* shcherbinaite (vanadia), shear strain of +4.5% between the [001] and [010] directions: CHGNet 0.3.0+D3(BJ) (machine-learned potential) strain energy 2.149 meV atom⁻¹, tangential stress 1.214 GPa
* Ir-Al compound IrAl8 (I4/mmm, No. 139), -2.25% (110) biaxial strain, out-of-plane dimension fixed: r2SCAN meta-GGA mean density of states in a window of roughly ±0.2 eV centred on EF 0.402 states/eV per atom, strain energy 14.38 meV atom⁻¹, mean biaxial stress (tension positive) -7.223 GPa
* WSiC2 (P63mc): SCAN theoretical VBM–CBM gap 0.00 eV
* Ag2 Hg1 S3 Si1 Te1 (Cm, No. 8), under biaxial strain of -1% in the (010) plane: r2SCAN meta-GGA theoretical minimum direct band gap 0.756 eV
* Zr-Cr-Al compound ZrCrAl6 (P4/mmm, No. 123): MACE-MPA-0 (machine-learned potential) bulk modulus B 119 GPa
* C9H5N (P-1, No. 2), under biaxial strain of +1.5% in the (010) plane: r2SCAN+rVV10 cell volume per atom 11.0 Å3/atom [measured: unstrained C9H5N (P-1): volume 11.28 Å³/atom (120 K, diffraction)]
* Pt5AlGe (P4/mmm): r2SCAN+SOC cell volume per atom 15.5 Å3/atom
* magnesium mercury zinc sulfide (Mg3HgZnS5) (R3m, No. 160), under biaxial strain of +1% in the (11-20) plane: HSE06 hybrid DFT theoretical VBM–CBM gap 2.18 eV